compound & space group & case & method & remark & net magnetic moment μ [μ_B/atom] & measured \\
\hline
Ti3VO8 & Immm & +0.75% (100) biaxial strain & HSE06 & - & 0.08 & - \\
EuCu2Al3 & P6/mmm & - & r2SCAN & - & 1.14 & - \\
B2 iron monoaluminide & - & - & MS0 & doubtful: the cells may be in different spin or electronic states, so their differences needn't come from the stated change & 0.29 & - \\
TiNbMn2 & P4/mmm & constrained to the HfNbMn2 lattice & MGGAC & doubtful & 0.16 & - \\
SrMnBi2 & I-4m2 & - & PBEsol & - & 0.00 & - \\
hcp nickel & - & -3% (10-10) biaxial strain & PBEsol & - & 0.59 & unstrained Ni (fcc, Fm-3m): saturation moment per atom 0.6 μB \\
Mn2PtIn & F-43m & - & PBEsol & - & 0.09 & Mn2PtIn (inverse tetragonal Heusler, I-4m2): saturation moment per atom 0.4 μB (1.8 K, magnetometry) \\
Sc2MnGeO6 & R3 & - & BEEF-vdW & - & 0.50 & - \\
InMnOSe & P4/nmm & - & BEEF-vdW & - & 0.96 & - \\
vanadium diselenide (VSe2) & R3m & at a pressure of 0.5 GPa & vdW-DF-cx & - & 0.29 & - \\
RbCuMnTe2 & I-4m2 & - & PBEsol & - & 1.00 & - \\
HfFe2In & P4/mmm & - & WC & - & 0.26 & - \\
rubidium hexafluorouranate(IV) (Rb2UF6) & P-62m & - & PBEsol & - & 0.22 & - \\
Mn4Co5 & I4/mmm & +1.2% uniaxial strain parallel to [100] & PBEsol & - & 1.90 & - \\
TaTi2 & Fd-3m & - & rMS-RPBEl & - & 0.70 & - \\
Mn4ZnGaN2 & P-6m2 & - & OFR2 & - & 1.20 & - \\
Mn2Al3Ga3 & Cmm2 & - & PBEsol & - & 0.44 & - \\
YTa4Mn5 & P4/mmm & on the lattice of YHf4Mn5 & r2SCAN & - & 0.67 & - \\
MnFePtNi & Pmmm & +1.5% biaxial strain in the (001) plane, other dimensions held & PBEsol & - & 0.00 & - \\
KNdO2 & R-3m & - & PBEsol+SOC & - & 0.74 & - \\
rosiaite-type nickel antimonate & - & - & revTPSS & - & 0.22 & - \\
IrCo5 & P-62m & - & PBEsol & - & 1.33 & - \\
FePt3Ni2 & P-1 & P-1 order & PBEsol & - & 0.88 & - \\
K2BaMnV2O8 & P-3m1 & +2% (11-20) biaxial strain, out-of-plane dimension fixed & r2SCAN & - & 0.36 & - \\
molysite (iron(III) chloride) & - & - & LDA & not the ground state & 1.24 & - \\
PtPd3Co4 & I4/mmm & - & rMS-RPBEl & - & 1.14 & - \\
VSeTe & P-3m1 & - & r²SCAN+D3(BJ) & - & 0.34 & - \\
InNiF3 & Pm-3m & - & HSE06 & - & 0.00 & - \\
C14H24N2NiO15P4 & C2/c & +2% (001) biaxial strain & HSE06 & - & 0.03 & - \\
RuGaCl6 & R-3 & -1.5% (0001) biaxial strain & HSE06 & - & 0.12 & - \\
U2PdC2 & I4/mmm & - & r2SCAN & - & 0.69 & - \\
TiAu2In & P4/mmm & - & r²SCAN-L & - & 0.23 & - \\